First-principles data

crystal, symmetry, case, method, remark, result, experiment
SmMn2Ge2, P21/m, -, DFT (r2SCAN), 4f moments left out, largest atom-resolved magnetic moment 3.88 Bohr magnetons; J_s 0.00 T; absolute spin polarisation at the Fermi level 0.00 %; energy gain of the FM state over the most stable alternative spin configuration -104.6 meV per magnetic atom, "SmMn2Ge2 (I4/mmm): saturation moment per atom = 0.68 μB (powder, 1.5 K, magnetisation to 7 T)"
Pt3P4, P21/c, NM calculation, r²SCAN+rVV10, -, density 10.65 g cm⁻³; E_coh per atom 5.29 eV per atom; D(E_F) 0.198 per eV per atom, -
Bi3SbTe6, R-3m, -, r²SCAN+rVV10, -, V/N 34.5 Å³ per atom, -
LiBeP(0001) surface, P63/mmc, -, DFT (r2SCAN), may be polar, specific surface energy 1.20 J/m^2, -
wurtzite-derived Mg2SbN3(010) surface, -, -, DFT (r2SCAN), -, specific surface energy 1.53 J/m^2, -
PtSe, P42/mmc, -, r²SCAN+rVV10, -, theoretical lowest direct bandgap 0.37 eV, -
MoSi2O6, C2/m, -, r²SCAN+rVV10, -, density 3.74 g cm⁻³; decomposition energy (negative if stable) 104 meV atom⁻¹; E_coh per atom 6.29 eV per atom, -
MoSe3, P1, -, r²SCAN+rVV10, -, V/N 22.6 Å³ per atom, -
wurtzite BeO, -, -, hybrid DFT (HSE06), -, theoretical lowest direct bandgap 9.57 eV, band gap = 10.6 eV (wurtzite)
La2FeVO6, P-1, -, r²SCAN+U, -, density 6.54 g cm⁻³; decomposition energy (negative if stable) 24 meV atom⁻¹, -
Ca2C, C2/m, NM calculation, DFT (r2SCAN), -, formation energy -0.09 eV per atom, -
CuFeO2, R-3, -, hybrid DFT (HSE06), the magnetic order is undecided, largest atom-resolved magnetic moment 3.80 Bohr magnetons; J_s 0.00 T; energy gain of the FM state over the most stable alternative spin configuration -167 meV per magnetic atom, "CuFeO2 (delafosite, R-3m): ordered moment = 4.4 μB (for Fe); CuFeO2 (delafossite, rhombohedral, R-3m): saturation moment per atom = 1.25 μB (powder, in a saturating field, 8 K, pulsed-field magnetization)"
V3BO, Cmcm, -, DFT (r2SCAN), -, shear modulus 144 GPa; modulus of elasticity 356 GPa, -
KCr2OsO6, P6322, -, r²SCAN+U, -, V/N 14.8 Å³ per atom, -
Cr2Se2S, Pbcn, transition: Curie, "HSE06 fit to orders, Monte Carlo", -, "T_C (HSE06, energy mapping) 355 K", -
Mn5O8, C2/m, -, hybrid DFT (HSE06), -, largest atom-resolved magnetic moment 4.13 Bohr magnetons; J_s 0.00 T; energy gain of the FM state over the most stable alternative spin configuration -17 meV per magnetic atom, "ordered moment = 2.4 μB (for Mn, 9 K, neutron powder diffraction)"
Rb4AuInSn3, Cc, -, hybrid DFT (HSE06), -, theoretical bandgap 0.84 eV, -
Y3Sc(OH)12, Pm, -, vdW-DF3-opt2, -, density 3.70 g cm⁻³; decomposition energy (negative if stable) 31 meV atom⁻¹, -
BaMnTaN3, Pnma, -, DFT (r2SCAN), -, formation energy -1.11 eV per atom, -
BaScCo3, P3m1, -, DFT (r2SCAN), -, largest atom-resolved magnetic moment 1.91 Bohr magnetons; J_s 0.38 T; absolute spin polarisation at the Fermi level 52 %; energy gain of the FM state over the most stable alternative spin configuration 5 meV per magnetic atom, -
SbSe2, C2/m, -, r²SCAN+rVV10, -, formation energy -0.18 eV per atom, -
Sc2FeRu, Fm-3m, -, DFT (r2SCAN), -, largest atom-resolved magnetic moment 2.39 Bohr magnetons; J_s 0.00 T; absolute spin polarisation at the Fermi level 0.00 %; energy gain of the FM state over the most stable alternative spin configuration -248 meV per magnetic atom, -
Mn3MoN4, C2/m, -, DFT (r2SCAN), -, largest atom-resolved magnetic moment 3.95 Bohr magnetons; J_s 0.00 T; absolute spin polarisation at the Fermi level 0.00 %; energy gain of the FM state over the most stable alternative spin configuration -139 meV per magnetic atom, -
CuMnRh2O5, P-6m2, -, r²SCAN+U, -, density 6.65 g cm⁻³, -
Zr4MnSi, P4/mcc, (211) surface, DFT (r2SCAN), -, E_vac − E_F 3.90 eV, -
TiCr3B8, R3m, -, DFT (r2SCAN), -, largest atom-resolved magnetic moment 1.91 Bohr magnetons; J_s 0.00 T; absolute spin polarisation at the Fermi level 0.00 %; energy gain of the FM state over the most stable alternative spin configuration -16 meV per magnetic atom, -
ordered Ga0.5Al0.5Te, Cmc21, -, a fit to the RPA's screening (on r²SCAN's bands), -, reciprocal screening length 1.11 Å⁻¹, -
AcBN2, P-1, -, r²SCAN+rVV10, -, K_0 122 GPa, -
Fe3O2F5, Cc, -, r²SCAN+U, -, largest atom-resolved magnetic moment 3.99 Bohr magnetons; J_s 0.00 T; energy gain of the FM state over the most stable alternative spin configuration -180 meV per magnetic atom, -
NiFe2Cl6, C2/c, -, r²SCAN+U+rVV10, -, density 3.36 g cm⁻³; decomposition energy (negative if stable) 2 meV atom⁻¹, -
TiCo2Be, Fm-3m, -, DFT (r2SCAN), -, shear modulus 126 GPa; modulus of elasticity 315 GPa, -
cattierite (CoS2), -, -, DFT (r2SCAN), -, V/N 14.1 Å³ per atom, "volume = 14.16 Å³/atom (295 K, diffraction)"